Calculated properties

Crystal, Space group, System, Theory, Result, lab value
Ge1 Si4 Sn5, R3m, biaxially strained by +1% in the (11-20) plane, PBEsol, lattice constant a 4.237 Å; lattice constant c 53.30 Å; density 4.723 g/cm³; mean distance to the nearest neighbour 2.561 Å; shortest distance from Ge to its first shell of neighbours 2.429 Å; longest distance from Ge to its first shell of neighbours 2.537 Å, -
tetrataenite (NiFe), -, under uniaxial strain of -1.6% in the [001] direction, PBEsol, lattice constant a 2.482 Å; lattice constant c 3.477 Å; density 8.881 g/cm³; mean distance to the nearest neighbour 2.470 Å; shortest distance from Fe to its first shell of neighbours 2.470 Å; longest distance from Fe to its first shell of neighbours 2.482 Å, "unstrained NiFe (tetrataenite, P4/mmm): a = 2.533, c = 3.582 Å (X-ray diffraction), density = 8.275 g/cm³ (calculated from cell)"
CrSBr (chromium sulfur bromide), Pmmn, NM calculation, rev-vdW-DF2, lattice constant a 3.270 Å; lattice constant b 4.524 Å; lattice constant c 7.492 Å; density 4.913 g/cm³; mean distance to the nearest neighbour 2.384 Å, "CrSBr (Pmmn): a = 3.503, b = 4.763, c = 7.963 Å (single crystal, 294 K, single-crystal X-ray diffraction, on the paper's own axes), density = 4.099 g/cm³ (single crystal, 294 K, X-ray density, single-crystal X-ray diffraction)"
Al1 B3 N4, Imm2, at p = 6 GPa, PBE+D3(BJ), lattice constant a 2.619 Å; lattice constant b 11.84 Å; lattice constant c 4.683 Å; density 2.639 g/cm³; mean distance to the nearest neighbour 1.491 Å; shortest distance from Al to its first shell of neighbours 1.654 Å, -
BiSbTe2, P3m1, -1.2% uniaxial strain along [1-100], PBE+D3(BJ), lattice constant a 4.259 Å; lattice constant c 24.84 Å; density 7.419 g/cm³; mean distance to the nearest neighbour 3.043 Å; shortest distance from Bi to its first shell of neighbours 2.982 Å; longest distance from Bi to its first shell of neighbours 3.266 Å, -
alpha-Sn, Fd-3m, -1.5% uniaxial strain along [111], PBEsol, lattice constant a 6.508 Å; density 5.724 g/cm³; mean distance to the nearest neighbour 2.809 Å; shortest distance from Sn to its first shell of neighbours 2.809 Å; longest distance from Sn to its first shell of neighbours 2.821 Å; mean transverse strain 0.399 %, "unstrained Sn (Fd-3m): a = 6.49 Å (293 K, semiconducting tin); unstrained Sn (α (gray tin, diamond cubic), Fd-3m): density = 5.77 g/cm³"
Ba4 Fe1 Ni1 O8, Pc, -, PBE, lattice constant a 6.124 Å; lattice constant b 7.709 Å; lattice constant c 11.52 Å; density 5.479 g/cm³; mean distance to the nearest neighbour 2.040 Å; β of the conventional cell 118.0 °, -
Nb1 O10 Ta3, Amm2, at p = 3 GPa, PBEsol, lattice constant a 7.062 Å; lattice constant b 7.054 Å; lattice constant c 9.327 Å; density 5.688 g/cm³; mean distance to the nearest neighbour 1.857 Å; shortest distance from Nb to its first shell of neighbours 1.846 Å, -
Al2 Ga1 N4 Y1, C2/m, -, r2SCAN, lattice constant a 10.19 Å; lattice constant b 3.057 Å; lattice constant c 5.323 Å; density 5.458 g/cm³; mean distance to the nearest neighbour 2.051 Å; β of the conventional cell 99.79 °, -
cubic cesium lead tribromide, Pm-3m, at p = 1 GPa, PBE, lattice constant a 5.914 Å; density 4.654 g/cm³; mean distance to the nearest neighbour 3.202 Å; shortest distance from Pb to its first shell of neighbours 2.957 Å; longest distance from Pb to its first shell of neighbours 2.957 Å; change in volume -4.679 %, "CsPbBr3 (cubic perovskite, Pm-3m) at ambient pressure: a = 5.874 Å; CsPbBr3 (orthorhombic, Pnma) at ambient pressure: density = 4.87 g/cm³ (300 K)"
Si2 Ta1 Ti1, Immm, -, PBE, lattice constant a 3.571 Å; lattice constant b 4.553 Å; lattice constant c 7.520 Å; density 7.740 g/cm³; mean distance to the nearest neighbour 2.580 Å; shortest distance from Si to its first shell of neighbours 2.566 Å, -
Co3 Ge2 Pd2 Si3, Cmmm, at p = 2 GPa, PBEsol, lattice constant a 3.831 Å; lattice constant b 25.57 Å; lattice constant c 2.628 Å; density 7.987 g/cm³; mean distance to the nearest neighbour 2.377 Å; shortest distance from Ge to its first shell of neighbours 2.360 Å, -
Ba2 Bi1 O6 Ta1, C2/m, biaxially strained by +1% in the (001) plane, PBEsol, lattice constant a 10.50 Å; lattice constant b 6.069 Å; lattice constant c 6.072 Å; density 8.046 g/cm³; mean distance to the nearest neighbour 2.160 Å; shortest distance from Bi to its first shell of neighbours 2.345 Å, -
cubic perovskite lead zirconium oxide, -, -, PBEsol, lattice constant a 4.134 Å; density 8.144 g/cm³; mean distance to the nearest neighbour 2.238 Å, "a = 4.16 Å (cubic perovskite, paraelectric, 523 K), density = 7.9826 g/cm³ (cubic perovskite, 520 K, X-ray density from lattice constant)"
Co4 Ge1 Si1, P-6m2, at p = 6 GPa, PBEsol, lattice constant a 3.871 Å; lattice constant c 4.837 Å; density 8.902 g/cm³; mean distance to the nearest neighbour 2.282 Å; mean distance from the Co site to its first shell of neighbours 2.485 Å, -
Fe1 O3 Sb1, P4mm, -, rev-vdW-DF2, lattice constant a 3.653 Å; lattice constant c 4.782 Å; density 5.869 g/cm³; mean distance to the nearest neighbour 1.967 Å, -
LiNa2CuSe2, P-6m2, -1% biaxial strain in the (0001) plane, PBEsol, lattice constant a 4.114 Å; lattice constant c 7.980 Å; density 3.897 g/cm³; mean distance to the nearest neighbour 2.613 Å; shortest distance from Na to its first shell of neighbours 3.088 Å; longest distance from Na to its first shell of neighbours 3.115 Å, -
Hf1 O6 Zr2, Immm, -, PBEsol, lattice constant a 3.572 Å; lattice constant b 5.052 Å; lattice constant c 10.71 Å; density 7.848 g/cm³; mean distance to the nearest neighbour 2.180 Å, -
C40 tungsten disilicide, -, -, PBE, lattice constant a 4.614 Å; lattice constant c 6.646 Å; density 9.758 g/cm³; mean distance to the nearest neighbour 2.579 Å, "a = 4.614, c = 6.414 Å (hexagonal), density = 10.12 g/cm³ (CrSi2 type (C40), X-ray density)"
Mo1 S4 W1, P-6m2, biaxially strained by +2% in the (0001) plane, PBE+D3(BJ), lattice constant a 3.214 Å; lattice constant c 12.02 Å; density 6.300 g/cm³; mean distance to the nearest neighbour 2.417 Å; shortest distance from W to its first shell of neighbours 2.420 Å; longest distance from W to its first shell of neighbours 2.420 Å, -
Co1 Ge1 Ir1, P63/mmc, at p = 3 GPa, PBEsol, lattice constant a 4.021 Å; lattice constant c 5.345 Å; density 14.37 g/cm³; mean distance to the nearest neighbour 2.439 Å; shortest distance from Co to its first shell of neighbours 2.322 Å; longest distance from Co to its first shell of neighbours 2.322 Å, -
F18 Mn1 Na6 Ti2, P-3m1, -, PBE+U, lattice constant a 9.644 Å; lattice constant c 4.715 Å, -
Ba6 Ge1 O10 Si1, I-42m, -, PBEsol, lattice constant a 7.288 Å; lattice constant c 11.44 Å; density 5.928 g/cm³; mean distance to the nearest neighbour 2.143 Å, -
Al2 Ga1 In1 N8 Sc4, P2/m, under uniaxial strain of -1% in the [010] direction, PBEsol, lattice constant a 5.394 Å; lattice constant b 3.054 Å; lattice constant c 10.28 Å; density 5.277 g/cm³; mean distance to the nearest neighbour 2.140 Å; shortest distance from N to its first shell of neighbours 2.062 Å, -